Calculated properties

DFT-HSE06 run on CdIn2CaCl6 in R3 finished: computed smallest direct gap = 4.492 eV, hole mass (harmonic mean over directions) = 2.586 m_e
TM run on ZrP12 in Fm-3m finished: density of states within about 0.4 eV of the Fermi level = 0.835 states/eV per atom
PBEsol+DMFT run on NiPt2Co2 in Imm2, -0.75% biaxial strain in the (001) plane finished: largest lasting moment of a d shell in the paramagnet = 1.171 μB, largest instantaneous moment of a d shell = 1.748 μB, mass enhancement of the quasiparticles = 2.536
PET-OMat-S (machine-learned potential) run on V7Ge in I4/mmm finished: volume = 13.6 Å³ per atom
PET-OMAD-S (machine-learned potential) run on CuGe2P3 in Cc, at 1 GPa finished: volume = 18.7 Å³ per atom
DFT-PBEsol run on fct PtFe, at 4 GPa (remark: doubtful: differences from other cells or methods may come from unequal k-meshes, smearings or other settings) finished: magnetocrystalline anisotropy (positive for an easy axis) = 1.536 meV/atom, magnetocrystalline anisotropy per volume (positive for an easy axis) = 18.68 MJ/m³ [expt.: PtFe (L1_0, P4/mmm) at ambient pressure: magnetic anisotropy constant 6.6 MJ/m³ (uniaxial Ku)]
DFT-PBEsol run on PdTl2F3Cl in Amm2 finished: mean electron effective mass = 1.04 electron masses
SevenNet-0 (machine-learned potential) run on ScCoY3S7 in P63 finished: elastic constant C44 = 9.55 GPa, Poisson's ratio (Hill average) = 0.396, longitudinal speed of sound in a polycrystal = 4.392 km/s, transverse speed of sound in a polycrystal = 1.824 km/s, elastic Debye temperature = 222.1 K
DFT-r2SCAN run on YFe2O in Imma, -1% uniaxial strain along [010] finished: density of states within about 0.2 eV of the Fermi level = 0.632 states/eV per atom, spin polarisation near the Fermi level = 22.39 %, largest spin moment on one atom = 2.180 μB
PET-OMAD-S (machine-learned potential) run on Na2TeCl4Br2 in I4/mmm finished: volume = 28.7 Å³ per atom
PBEsol+D3 run on ordered Mg0.5Zn0.5O in Cm finished: mean electron effective mass = 0.26 electron masses
TASK run on LuCa3NP2 in Immm finished: hole mass (harmonic mean over directions) = 0.326 m_e
DD-RSH-CAM run on ZrSrO3 in R-3 finished: computed band gap = 7.61 eV
optB86b-vdW run on In3FeZr2 in P63/mmc (remark: not the ground state; doubtful) finished: largest spin moment on one atom = 2.057 μB
DFT-PBEsol run on SnCdSi2O7 in C2 finished: mean electron effective mass = 0.35 electron masses
DFT-r2SCAN run on TaMnBa2O6 in I4/mmm finished: largest spin moment on one atom = 3.730 μB
MACE-MPA-0 (machine-learned potential) run on ZnSrSi in Pnma finished: shear modulus (Hill average) = 28.06 GPa, Young's modulus (Hill average) = 70.96 GPa, Poisson's ratio (Hill average) = 0.265, longitudinal speed of sound in a polycrystal = 4.426 km/s, transverse speed of sound in a polycrystal = 2.504 km/s, elastic Debye temperature = 294.1 K
DFT-r2SCAN run on Bi3Mg4Rb in P4/mmm finished: volume = 32.9 Å³ per atom
optPBE-vdW run on V2Zn3O8 in R-3m finished: computed smallest direct gap = 3.002 eV [expt.: V2Zn3O8 (Cmce): band gap 2.96 eV (powder, UV-vis absorption edge with integrating sphere)]
DFT-r2SCAN run on Al6Mn2LuLa in Fm-3m (remark: without LO-TO splitting) finished: highest zone-center phonon frequency = 519 cm⁻¹
BEEF-vdW run on V2CrCN2 in Fmmm, +1% biaxial strain in the (001) plane finished: net magnetic moment = 0.00 μB per atom
DFT-PBEsol run on V2MnAl in P42/mmc finished: density of states within about 0.2 eV of the Fermi level = 0.628 states/eV per atom
DFT-r2SCAN run on NbTaTiN3 in P3m1 finished: formation energy = -1.39 eV per atom
DFT-r2SCAN run on RhVTi in P2/c finished: volume = 14.4 Å³ per atom